Task: estimate the LDA result for MnLiRb2H6 (P-3m1).
Answer: bulk modulus 20 GPa

Task: estimate the r2SCAN result for Pb3MgHg2Te6 (Cmmm) (at 8 GPa).
Answer: longest distance from Te to its first shell of neighbours 3.104 Å and change in volume -12.47 %

Q: What does PBEsol give for Zr2N2O (I4/mmm) (+2% biaxial strain in the (100) plane)?
A: The static permittivity is 15.3.

Task: estimate the r2SCAN result for TiGeSe4O12 (P-1) (remark: doubtful).
Answer: hole mass (harmonic mean over directions) 2.994 m_e

Q: What does vdW-DF3-opt2 give for Au3Cd2AsO6 (C2/m) (on the lattice of Ag3Cd2AsO6)?
A: The density of states within about 0.4 eV of the Fermi level is 0.189 states/eV per atom.

Q: What does PET-MAD-S 1.6 (machine-learned potential) give for chalcopyrite SnCdAs2?
A: The elastic constant C44 is 30.52 GPa, the Poisson's ratio (Hill average) is 0.321, the longitudinal speed of sound in a polycrystal is 3.859 km/s, the transverse speed of sound in a polycrystal is 1.982 km/s and the elastic Debye temperature is 216.7 K.
When SnCdAs2 (I-42d) is measured, the transverse speed of sound is 2.06 km/s and the Debye temperature is 228 K (chalcopyrite, ceramic, calorimetric, heat capacity).

Task: estimate the MACE-MPA-0 (machine-learned potential) result for Hf3PtS8 (P-3m1) (remark: doubtful: it includes the strain energy of another functional's geometry).
Answer: energy of formation -1.26 eV per atom

Q: What does PET-OMAD-S (machine-learned potential) give for Ta2MoGa2 (P4/mbm)?
A: The elastic constant C44 is 142.7 GPa, the Poisson's ratio (Hill average) is 0.278, the longitudinal speed of sound in a polycrystal is 5.131 km/s, the transverse speed of sound in a polycrystal is 2.847 km/s and the elastic Debye temperature is 376.8 K.

Task: estimate the r2SCAN result for Fe13Ge3 (Pm-3m) (+3% [111] uniaxial strain).
Answer: density of states within about 0.4 eV of the Fermi level 0.658 states/eV per atom, spin polarisation near the Fermi level -42.86 % and largest spin moment on one atom 2.780 μB

Q: What does WC give for RhTa (Pm-3m)?
A: The reflectance at 589 nm is 34.57 %, the refractive index at 589 nm is 1.956, the extinction coefficient at 589 nm is 1.794, the refractive index at 193 nm is 1.245 and the extinction coefficient at 193 nm is 3.001.

Q: What does PBEsol give for GaRbAsH (P63mc)?
A: The shear modulus (Hill average) is 22.89 GPa, the Young's modulus (Hill average) is 56.40 GPa, the elastic constant C11 is 77.96 GPa, the elastic constant C12 is 29.75 GPa and the elastic constant C13 is 16.75 GPa.

Q: What does AK13 give for SnP (Cmc21)?
A: The computed smallest direct gap is 1.555 eV.